DFT results

Mo1 N2 W1 (P6_3/mmc), Sb_W, 12.5% Sb doping by DFT (PBEsol) => a 2.861 angstrom, unit cell dimension c 11.47 angstrom, average nearest-neighbor distance at the 6-coordinate dopant site 2.301 angstrom, relative change in volume per atom 2.269 %
B2 C2 Y1 (P4/mbm) by DFT (PBEsol) => a 5.327 angstrom, unit cell dimension c 3.493 angstrom, density 4.508 g/cm^3, mean nearest-neighbor separation 1.746 angstrom, shortest nearest-neighbor distance 1.519 angstrom [experimental value: a = 5.351, c = 3.561 Å (powder X-ray diffraction)]
B4 S7 Sr1 (Pmn2_1) by DFT (PBEsol) => a 13.06 angstrom, b lattice parameter 5.457 angstrom, unit cell dimension c 5.261 angstrom
Ge2 S1 Se1 (Cm) by DFT (PBEsol) => a 6.795 angstrom, b lattice parameter 3.839 angstrom, unit cell dimension c 6.638 angstrom, density 5.200 g/cm^3, mean nearest-neighbor separation 2.590 angstrom, lattice angle β of the conventional cell 109.1 °
ThCr2Si2-type BaNi2As2 by DFT (PBEsol) => a 4.077 angstrom, unit cell dimension c 11.71 angstrom, density 6.901 g/cm^3, mean nearest-neighbor separation 2.545 angstrom, shortest nearest-neighbor distance 2.333 angstrom [experimental value: a = 4.147, c = 11.619 Å (ThCr2Si2-type tetragonal, 300 K)]
Ba1 Br1 N1 Sr1 (R3m) by DFT (PBEsol) => a 3.974 angstrom, unit cell dimension c 22.77 angstrom
Mg2CdZnO4 (Pm), under +0.8% of biaxial strain in the (001) plane (on the ordered crystal's own axes) by DFT (PBEsol) => a 5.369 angstrom, b lattice parameter 3.351 angstrom, unit cell dimension c 5.749 angstrom
Ag1 F2 Li1 (P6_3/mmc) by DFT (PBEsol) => a 2.939 angstrom, unit cell dimension c 11.49 angstrom, density 5.902 g/cm^3, mean nearest-neighbor separation 2.130 angstrom, shortest nearest-neighbor distance 2.020 angstrom